Calculated properties

GaVO4 (R-3, no. 148)
functional: r2SCAN+rVV10
total magnetic moment per atom: 0.0 μB per atom

NaH2S3 (P1, no. 1)
functional: r2SCAN+rVV10
crystallographic density Dx: 1.84 g/cm3
atomization energy per atom: 2.92 eV per atom

MgBeSiB5 (P21/c, no. 14)
functional: r2SCAN meta-GGA
crystallographic density Dx: 2.50 g/cm3
atomization energy per atom: 5.21 eV per atom

Zr3P(411) slab (P42/n, no. 86)
functional: r2SCAN meta-GGA
surface formation energy: 1.9 J/m²

Pd2PtAl6(101) slab (Immm, no. 71)
functional: PET-MAD, on structures that it relaxed and DFT didn't
remark: on (101), O next to Al, H to Pt
H2O dissociation barrier from the adsorbed state, with energies and relaxed structures from a machine-learned interatomic potential: 0.37 eV
H2O dissociation TS energy from a machine-learning potential on structures it optimized: -0.36 eV
MLIP energy of adjacent coadsorbed H2O fragments (MLIP-relaxed structures): -1.19 eV

Hf5BN3 (P3m1, no. 156)
functional: r2SCAN meta-GGA
shear modulus G: 145 GPa
E: 355 GPa

In4AlAs5 (I-4m2, no. 119), start: r²SCAN
functional: GW (G0W0 from r2SCAN)
theoretical E_gap: 0.7 eV

Ti2Ir3Al(001) slab (C2/m, no. 12)
functional: r2SCAN meta-GGA
surface formation energy: 2.4 J/m²

LiHf2N3 (P-3m1, no. 164)
functional: r2SCAN meta-GGA
mean atomic volume: 12 Å³ per atom

Rb4Ta5W10N20 (Amm2, no. 38)
functional: r2SCAN meta-GGA
total magnetic moment per atom: 0.0 μB per atom

Ti9N7(113) slab (P-1, no. 2)
functional: r2SCAN meta-GGA
surface formation energy: 1.7 J/m²

Bi2O2SeCl(001) slab (P4/nmm, no. 129)
functional: r2SCAN+rVV10
work function: 4.7 eV

Sc3Rh2Au2(112) slab (I4/mmm, no. 139)
functional: r2SCAN meta-GGA
work function: 3.9 eV

BaY4Ge5 (Cmcm), (010) surface
functional: r2SCAN meta-GGA
surface formation energy: 0.2 J/m²

monoclinic CuO (C2/c)
functional: r2SCAN+U+rVV10
largest local moment: 0.63 Bohr magnetons
magnetisation μ0M: 0.00 T
energetic preference for ferromagnetism over the lowest-lying alternative ordering: -45 meV per magnetic atom
lab value: ordered moment 0.65 μB (for Cu)

Cu(NO3)2 (Cmc21, no. 36)
functional: r2SCAN+U
mean atomic volume: 13 Å³ per atom
lab value: Cu(NO3)2 (Pmn21): volume 12.92 Å³/atom (diffraction)